Computed values

crystal	space group	case	method	remark	result	measured
SiAsCl	Ima2	-	PBE+D3(BJ)	doubtful	hole mass (harmonic mean over directions) 1.775 m_e	-
Al2RuFeO6	R3	-	PET-OMat-S (machine-learned potential)	-	lowest optical phonon at the zone centre (negative if imaginary) 166.5 cm⁻¹	-
Ru2Rh	C2/c	-2.4% uniaxial strain along [001]	DFT (r2SCAN)	-	volume 13 Å³/atom	-
ordered Nb0.75Ta0.25O2	C222	+1.5% shear strain between [100] and [001]	DFT-PBEsol	-	density of states within about 0.4 eV of the Fermi level 0.202 states/eV per atom; energy relative to the unstrained cell 1.237 meV/atom; shear stress 3.151 GPa	-
GaIn2AsSb2	P3m1	at 3 GPa	PET-OMat-S+D3(BJ) (machine-learned potential)	without LO-TO splitting	highest zone-center phonon 225 cm-1	-
TiWAl4	Amm2	-1% uniaxial strain along [001]	DFT-PBEsol	-	volume 15 Å³/atom	-
Al5BN3P3	Cm	at 6 GPa	DFT (LDA)	-	density of states within about 0.4 eV of the Fermi level 0.077 states/eV per atom	-
Nb4BPS2	P-3m1	-	SevenNet-l3i5 (machine-learned potential)	-	formation energy -0.9 eV/atom	-
TlCu2Br3	Cmcm	-	DFT-PBEsol	-	volume 26 Å³/atom	-
fluorite-type chromium dihydride	-	-	DFT (LDA)	not the ground state	density of states within about 0.2 eV of the Fermi level 0.713 states/eV per atom; mean Fermi velocity 3.094 10⁵ m/s; largest spin moment on one atom 0.000 μB	-
Ni2Co2RuSi10	I4mm	-2.25% biaxial strain in the (001) plane	GFN1-xTB (tight binding)	doubtful: it relaxed to a cell whose proportions differ from the given one's by over 8%	volume 15 Å³/atom	-
wurtzite lithium chloride	-	-0.8% uniaxial strain along [0001]	DFT-PBE	without LO-TO splitting	highest zone-center phonon 360 cm-1	LiCl (Fm-3m): highest zone-centre phonon 201 cm⁻¹ (film, far-infrared transmission)
ordered InSe0.25S0.75	P3m1	-	PBE+D3(BJ)	-	formation energy -0.6 eV/atom	-
Cd3CTe	Pmmm	-	DFT (LDA)	without LO-TO splitting	highest zone-center phonon 674 cm-1	-
Nb2O5 (niobium pentoxide)	P21/m	-	DFT (r2SCAN)	-	theoretical band gap 3.1 eV	Nb2O5 (U3O8 type): band gap 3.3 eV
SnBr4 (tin(IV) bromide)	P21/c	-	PET-MAD-S 1.6+D3(BJ) (machine-learned potential)	-	volume 36 Å³/atom	volume 38.96 Å³/atom (diffraction)